DFT results

* BeCu8Pt16Lu7 (Imm2, orthorhombic): r2SCAN modulus of rigidity 67 GPa, Young's modulus of elasticity 177 GPa
* orthorhombic TaBiO4: HSE06 net spin moment 0.00 Bohr magnetons per atom
* InSe (P-3m1, trigonal): HSE06 theoretical E_gap 0.98 eV [lab value: InSe (layered bulk crystal, polytype not specified, R3m): band gap = 1.35 eV (optical transmission)]
* Zr29Si8C8N30 (P-3m1, trigonal): r2SCAN modulus of rigidity 180 GPa, Young's modulus of elasticity 435 GPa
* Cu2BaGeS4 (P3121, trigonal): r2SCAN modulus of rigidity 34 GPa, Young's modulus of elasticity 86 GPa
* La13Cs11N2S23 (Pm, monoclinic), neutral missing lanthanum atom (v_La), in the lanthanum-rich limit: r2SCAN formation energy 3.83 eV
* V2TeO8 (P-3, trigonal): r2SCAN+U+rVV10 ρ 3.83 g cm⁻³, E_hull (compound itself excluded from the hull) 62 meV per atom
* Pt3Ag2P (P4332): PBEsol enthalpy of formation -0.28 eV per atom
* Gd16Si7O36(AsO4) (P1): r2SCAN (remark: the magnetic order is undecided) net spin moment 0.23 Bohr magnetons per atom
* CdTl3Br2Cl3 (C2/m, monoclinic): r2SCAN optical dielectric constant calculated with r2SCAN 4.54
* Ga2Co3Ge2 (R-3m, rhombohedral): r2SCAN atomic volume 12.8 Å³ per atom
* Cu4ScP2 (P42/mnm, tetragonal), (211) facet: RPBE (remark: relaxed again to a volume 11% larger than its try's) RPBE ΔE_ads(*H) -0.36 eV, energy of adsorption of CH3 (GGA-RPBE) 0.74 eV, E_ads(H) − E_ads(CH3) (RPBE) -1.11 eV